| Formula | Symmetry | System | Theory | Remark | Theoretical electronic band gap [eV] | measured |
|---|---|---|---|---|---|---|
| NiAg2Al | F-43m | - | PBEsol | - | 0.0 | - |
| L12 Pt₃Sn | - | -1% biaxial strain parallel to (001) | PBEsol | - | 0.0 | - |
| Rb₂Te | #225 | at the lattice parameters of Rb₂Se | PBE0@PBE | - | 3.7 | unstrained Rb2Te (phase not stated): band gap 3.3 eV |
| PtCu | #187 | at the lattice parameters of AlCu | PBEsol | - | 0.0 | - |
| ordered Ba₀.₅Sr₀.₅Cd₂As₂ | #12 | - | PBE | doubtful: the gap is so narrow that the bands may be crossed or inverted | 0.1 | - |
| rock-salt SrSe | Fm-3m | -1.2% biaxial strain in the (001) plane | PBEsol | - | 2.0 | unstrained SrSe (NaCl type, Fm-3m): optical gap 3.73 eV (300 K, absorption edge) |
| anatase TiO2 | I41/amd | at 3 GPa | PBEsol | - | 2.1 | TiO2 (anatase, I41/amd) at ambient pressure: band gap 3.2 eV |
| B3 ZnO | - | +1% [001] uniaxial strain | PBEsol | - | 0.6 | unstrained ZnO (zinc blende, F-43m): band gap 3.27 eV |
| ordered Mg₀.₅Zn₀.₅O | #115 | +0.8% biaxial strain parallel to (100) | PBE | - | 1.8 | Mg0.5Zn0.5O (alloy): band gap 4.5 eV (film) |
| Bi2O2Se | I4/mmm | +1.5% biaxial strain in the (001) plane | GW (G0W0 from PBE) | - | 0.9 | - |
| ordered In₀.₅Al₀.₅N | #160 | - | PBE | - | 0.9 | In0.5Al0.5N (alloy, wurtzite, P63mc): optical gap 2.56 eV (film, sputtered on sapphire, degenerate n-type 10^20-10^21 cm-3, Burstein-Moss shifted) |
| ordered In₀.₅Al₀.₅P | #115 | -2.4% [100] uniaxial strain | PBE | - | 1.5 | In0.5Al0.5P (alloy, F-43m): smallest direct gap 2.69 eV (film, 5 K) |
| K2PtBr4 | P4/mmm | - | HSE06@PBE | - | 2.7 | - |
| zinc-blende AlP | F-43m | - | B3LYP | - | 3.1 | band gap 2.41 eV (zincblende, 298 K, indirect) |
| cubic InP | #216 | pressurized to 1.5 GPa | HSE06@PBE | - | 1.5 | InP (sphalerite, F-43m) at ambient pressure: band gap 1.35 eV (at Γ) |
| antifluorite Rb₂Se | - | - | LDA | - | 1.8 | - |
| ordered Mg₀.₅Zn₀.₅Se | #156 | -1% biaxial strain parallel to (0001) | HSE06@PBE | - | 2.7 | - |
| K₂CdCl₄ | #139 | - | PBEsol | - | 3.2 | - |
| sellaite (MgF₂) | - | - | rSCAN | - | 8.1 | band gap 12.4 eV (reflectance) |
| OsSb2 | Pnnm | - | GW (G0W0 from LDA) | doubtful: the step to a band edge, which was taken from another method's bands, may not hold here | 0.8 | band gap 0.2 eV |
| wurtzite ZnTe | - | - | optB86b-vdW | - | 1.1 | ZnTe (P63mc): band gap 2.3 eV (nanostructure, micro-photoluminescence of single nanowires at room temperature) |
| SiTaC2 | R-3m | - | WC+SOC | - | 0.0 | - |
| wurtzite AlN | #186 | +3% [1-100] uniaxial strain | WC | - | 3.9 | unstrained AlN (adamantine, P63mc): band gap 6.2 eV (300 K) |
| Mg₂Si | #225 | +3% [111] uniaxial strain | HSEsol | - | 0.4 | unstrained Mg2Si (Fm-3m): band gap 0.77 eV (extrapolated to 0 K) |
| MoSi2-type OsAl₂ | - | +0.5% biaxial strain parallel to (110) | HSE06@PBE | - | 0.9 | - |
| B2NAs | P-4m2 | -2% biaxial strain in the (001) plane | LDA | - | 0.0 | - |
| cubic Laves phase LaAl2 | Fd-3m | - | PBEsol | - | 0.0 | band gap 0 eV (a metal, no gap) |
| half-Heusler HfNiSn | #216 | - | GW (G0W0 from PBE) | - | 0.9 | band gap 0.22 eV (half-Heusler, approximate, undoped) |
| GaAl₂BN₄ | #121 | ε_biax = +1.6% in the (100) plane, all other strains zero | rVV10 | - | 3.2 | - |
| AlBN₂ | #115 | - | PBE | - | 2.6 | - |
| B3 BeSe | - | - | LDA | - | 2.4 | band gap 4.0 eV |
| antifluorite Li₂Te | - | - | PBEsol+D3(BJ) | - | 2.3 | - |